Computed values

compound  symmetry  system  functional  remark  result  experiment
GeSe3  P21/m, No. 11  +1.6% biaxial strain in the (001) plane  HSEsol  -  calculated smallest direct gap 0.537 eV  -
InSiGe2C3N  Pm, No. 6  on the lattice of GaSiGe2C3N  HSE06 hybrid DFT  -  calculated smallest direct gap 3.836 eV; hole mass (harmonic mean over directions) 0.560 m_e  -
γ-tungstic oxide  -  +1.5% biaxial strain in the (010) plane, other dimensions held  rev-vdW-DF2  -  calculated smallest direct gap 1.239 eV  unstrained WO3 (P21/c): smallest direct gap 3.5 eV (direct optical gap, photoelectrochemical)
SnC2N4  Pn-3m  -  r2SCAN meta-GGA  -  calculated smallest direct gap 4.217 eV  -
rock-salt calcia  Fm-3m, No. 225  -2.4% biaxial strain in the (110) plane  HSE06 hybrid DFT  -  calculated smallest direct gap 5.601 eV; hole mass (harmonic mean over directions) 0.849 m_e; mean in-plane stress, positive in tension -6.444 GPa  unstrained CaO (NaCl structure, Fm-3m): smallest direct gap 6.88 eV (2 K, at X)
chalcopyrite cadmium germanium diarsenide  -  at 2 GPa  r2SCAN meta-GGA  -  calculated smallest direct gap 0.245 eV  CdGeAs2 (I-42d) at ambient pressure: band gap 0.56 eV (295 K, infrared transmission)
SnIn2I6  R3, No. 146  -  B3PW91  -  calculated smallest direct gap 2.691 eV  -
C13H11Br2N2Sb  Cm  +2% biaxial strain in the (001) plane  r2SCAN meta-GGA  -  calculated smallest direct gap 2.310 eV  -
SnZr2S6  P-3m1, No. 164  -3.6% biaxial strain in the (0001) plane, other dimensions held  CAM-B3LYP  -  calculated smallest direct gap 4.920 eV  -
hexagonal calcium dihydride  -  started as P63/mmc  B3PW91  -  calculated smallest direct gap 3.864 eV; median energy of the optical transitions 6.903 eV  -
ordered Mg0.125Cd0.5Zn0.375Se  P3m1, No. 156  on the lattice of MgCd4Zn3S8  DFT (PBEsol)  -  calculated smallest direct gap 0.868 eV  -
GeBi2Te4  R-3m, No. 166  +2% biaxial strain in the (10-10) plane  DSH  -  calculated smallest direct gap 1.005 eV  unstrained GeBi2Te4 (R-3m): band gap 0.2 eV
ordered Mg0.25Cd0.75O  Pmmm, No. 47  -  HSE12s  -  calculated smallest direct gap 1.705 eV  -
AgBC4N4 (silver tetracyanoborate)  P-43m, No. 215  +1.6% biaxial strain in the (001) plane, other dimensions held  HSE06 hybrid DFT  -  calculated smallest direct gap 6.248 eV; median energy of the optical transitions 10.76 eV; energy relative to the unstrained cell 1.474 meV/atom; mean in-plane stress, positive in tension 0.938 GPa  -
NbSc2SbO8  Cmmm, No. 65  on the lattice of Sc2BiSbO8  HSE06 hybrid DFT  -  calculated smallest direct gap 2.861 eV  -
C24H15F6O8PS8  P-1, No. 2  -  rVV10  doubtful: the gap is so narrow that the bands may be crossed or inverted  calculated smallest direct gap 0.098 eV  -
GaCd2LiTe4  I-42m, No. 121  on the lattice of LiCd2InTe4  HSE06 hybrid DFT  -  calculated smallest direct gap 1.947 eV; hole mass (harmonic mean over directions) 0.308 m_e  -
LuF3 (lutetium(III) fluoride)  P63/mmc, No. 194  -  HSE06 hybrid DFT  -  calculated smallest direct gap 10.26 eV  -
CIF3 (iodotrifluoromethane)  Cmc21, No. 36  -  HSEsol  -  calculated smallest direct gap 4.663 eV  -
ordered Zn0.5Cd0.5TlF3  P4/mmm, No. 123  at 3 GPa  B1WC  -  calculated smallest direct gap 5.082 eV  -
CH7N7O4  Pc  -2% biaxial strain in the (001) plane  HISS  -  calculated smallest direct gap 4.341 eV  -
BaS (barium monosulfide)  P63/mmc, No. 194  +6.75% shear strain between [0001] and [11-20]  OFR2  -  calculated smallest direct gap 2.255 eV  unstrained BaS (NaCl structure, Fm-3m): smallest direct gap 3.94 eV (2 K, at X)
BiInRbH  P3m1, No. 156  on the lattice of RbGaBiH  HSE06 hybrid DFT  -  calculated smallest direct gap 0.868 eV  -
Pb5CdS2Se4  P1, No. 1  -  HSE06 hybrid DFT  -  calculated smallest direct gap 1.012 eV  -